We ran HSE06 on Hg1 Mg1 Se2 [P4/mmm] and found that its volume is 22.2 Å3/atom.
When CaMgAu2 [P4/mmm] is calculated with PET-OMat-S (machine-learned potential), the volume is 21.1 Å3/atom.
When Al2 Ta3 [P4/mbm] is calculated with PBEsol, the volume is 16.6 Å3/atom.
We ran SevenNet-l3i5 (machine-learned potential) on As1 B2 Nb4 Sn1 [P$\bar{6}$m2] and found that its volume is 15.8 Å3/atom.
When Cu2ZnSnS4 [I-4] is calculated with r²SCAN, the volume is 19.8 Å3/atom. In the lab, Cu2ZnSnS4 (I-4) shows a volume of 20.02 Å³/atom (293 K, diffraction).
When FeSi-type ruthenium monosilicide (+0.75% biaxial strain in the (001) plane) is calculated with SevenNet-0 (machine-learned potential), the volume is 13.0 Å3/atom.
When Al6 Ta1 Ti4 W1 [C2/m] is calculated with r2SCAN+SOC, the volume is 15.9 Å3/atom.
When C5 Si2 Sn1 [I$\bar{4}$] is calculated with rev-vdW-DF2, the volume is 10.4 Å3/atom.
We ran r²SCAN on molybdenum diarsenide [Cmc2$_{1}$] and found that its volume is 17.1 Å3/atom. In the lab, MoAs2 (C2) shows a volume of 16.77 Å³/atom (diffraction).
When Al1 Cu2 O1 Se3 Tl1 [P1] is calculated with SevenNet-0 (machine-learned potential), the volume is 20.9 Å3/atom.
When La5 O9 Y1 [P31m] is calculated with r2SCAN0, the volume is 15.8 Å3/atom.
We ran MS-B86bl on Ba1 Ga1 Si1 [P$\bar{6}$m2] and found that its volume is 27.0 Å3/atom.